First-principles data

With mBJ, we obtain for Sn3GeO8 in P2 an effective mass of electrons of 0.27 m₀. Calculations on Nb2Se5 in #139 with MACE-MPA-0 (machine-learned potential) (remark: without LO-TO splitting) yield a top zone-centre optical mode of 262 1/cm. Calculations on Mg4PbSiO8 in #216 (ε_biax = +3% in the (111) plane) with DFT-PBEsol yield a unit-cell edge length a of 8.556 Å, a density of 4.892 g/cm3, a mean nearest-neighbour distance of 1.909 Å, a shortest center-to-vertex distance in the Mg coordination polyhedron of 2.006 Å, a d_max from Mg to its first coordination shell of 2.261 Å and a strain along the (111) plane normal of -2.206 %. As measured, unstrained Ga0.5In0.5Sb (alloy, F-43m) has a band gap of 0.34 eV. With DFT (LDA), we obtain for CuAu-ordered InGaSb2 in #115 (+0.8% uniaxial deformation along [100]) a calculated band gap E_g of 0.0 eV. Experiment gives C (Fd-3m) a volume of 5.67 Å³/atom (323 K, diffraction). With PET-OMAD-S (machine-learned potential), we obtain for BC8 C a cell volume per atom of 6 Å³ per atom. Calculations on Co4NiSi10 in #71 with GFN1-xTB (tight binding) yield a cell volume per atom of 14 Å³ per atom. Calculations on Co2AuNiAs2 in #189 with PET-OMat-S (machine-learned potential) yield a cell volume per atom of 14 Å³ per atom. Calculations on K2ZrMoO6 in #123 with PET-OMat-S (machine-learned potential) yield an elastic modulus C44 of 72.89 GPa, a ν (Hill average) of 0.229, a longitudinal wave velocity of the polycrystalline aggregate of 7.724 km s⁻¹, a shear sound speed (polycrystalline) of 4.580 km s⁻¹ and a Θ_D (elastic) of 632.3 K. Calculations on Pd6Ge2Si in #174 (ε_biax = +0.5% in the (0001) plane) with DFT-r2SCAN yield a cell volume per atom of 15 Å³ per atom. With DFT-HSE06, we obtain for Ga4Se3S in #156 a calculated smallest valence-to-conduction band gap at the same k-point of 1.839 eV. With MACE-MPA-0 (machine-learned potential), we obtain for SrPbZr2O6 in #25 a lowest zone-center optical phonon frequency (negative if imaginary) of 50.29 1/cm. Calculations on Hf3GeO8 in #123 with DFT-PBE yield a formation energy from the elements of -2.8 eV/atom.